Computed values

At the PBEsol level, Al2La8S3Sb2Se (space group C2/m) shows a density of states within about 0.4 eV of the Fermi level of 0.614 states/eV per atom. At the SevenNet-0 (machine-learned potential) level, TaMoCo3Al3 (space group Pmm2) shows a formation energy of -0.31 eV/atom. At the optB88-vdW level, murdochite (Cu6O8Pb) (at 6 GPa) shows a volume of 13.1 Å³/atom. According to r2SCAN50, InGaAl8As4P6 (space group Pm) has a calculated smallest direct gap of 4.234 eV. According to PBEsol, Al3Co2Cu (space group I4/mmm) has a volume of 11.8 Å³/atom. According to PET-OMAD-S (machine-learned potential), Cu5PbZn4 (space group P4/mmm) (remark: without LO-TO splitting) has a highest zone-center phonon frequency of 197 cm-1. According to PBEsol, Mg3SnY4 (space group R-3m) (-1.6% uniaxial strain along [11-20]) has a calculated band gap of 0.00 eV. At the B3LYP level, lutetium disilicate (Lu2Si2O7) (space group Fd-3m) (on the lattice of Sc2Si2O7) shows a calculated smallest direct gap of 7.668 eV. Measurements on unstrained Lu2Si2O7 (C2/m) find an optical gap of 7.15 eV (10 K, exciton peak in synchrotron VUV luminescence excitation). According to r²SCAN, Al4N5Sc (space group Immm) (-3.6% biaxial strain in the (001) plane) has a reflectance at 589 nm of 18.01 %, a refractive index at 589 nm of 2.475, an extinction coefficient at 589 nm of 0.022, a refractive index at 193 nm of 2.627 and an extinction coefficient at 193 nm of 0.634. Experimentally, Al0.8Sc0.2N (wurtzite, P63mc) has a refractive index of 2.124 (film, at 1550 nm, in the basal plane, prism coupling). At the SevenNet-0 (machine-learned potential) level, FeIrNiGa (space group F-43m) (remark: without LO-TO splitting) shows a highest zone-center phonon frequency of 201 cm-1. According to r²SCAN, HgSnBi2 (space group Fm-3m) (at 1.5 GPa) (remark: doubtful) has a density of states within about 0.2 eV of the Fermi level of 0.628 states/eV per atom and a mean Fermi velocity of 8.740 10⁵ m/s. At the HSE06 level, Ge6TiZr2 (space group C222) shows a calculated band gap of 0.00 eV. At the HSE06 level, Mn6STe5 (space group R3) (+1.6% uniaxial strain along [11-20], other dimensions held) shows a calculated band gap of 1.67 eV. According to PBEsol+U+SOC, BiTeY (space group P4/nmm) has a calculated band gap of 0.00 eV. At the HSE06@PBE level, FK3Se (space group Pm-3m) shows a calculated smallest direct gap of 3.250 eV. According to PBEsol, FeP2Pt (space group P2_1/m) has a calculated band gap of 0.00 eV. At the PET-OMat-S (machine-learned potential) level, AgPd2 (space group I4/mmm) shows an elastic constant C44 of 65.42 GPa, a Poisson's ratio (Hill average) of 0.349, a longitudinal speed of sound in a polycrystal of 4.205 km/s, a transverse speed of sound in a polycrystal of 2.023 km/s and an elastic Debye temperature of 268.4 K. According to rMS-RPBEl, CaC2-II (space group C2/c) has a calculated smallest direct gap of 2.985 eV. According to r²SCAN, α-sodium monouranate (+4.5% shear strain between [010] and [100]) has a static dielectric constant of 10.3. At the HSE06 level, Ca2Ga2O5 (space group Ima2) (+2% biaxial strain in the (001) plane, other dimensions held) shows a calculated band gap of 3.58 eV. At the r²SCAN level, Ca3CoO6 (space group Fm-3m) shows a calculated band gap of 0.00 eV. At the PBEsol level, Cs3NaTe4 (space group Immm) (+0.8% uniaxial strain along [001]) shows an energy relative to the unstrained cell of 0.173 meV/atom and a uniaxial stress, positive in tension of 0.180 GPa. According to HSE06, AsCuZn (space group P6_3mc) (remark: doubtful) has a calculated band gap of 0.30 eV. According to PBEsol, Al6Ta (space group C2/m) has a mean distance from the Ta site to its 12 nearest neighbours of 2.826 Å.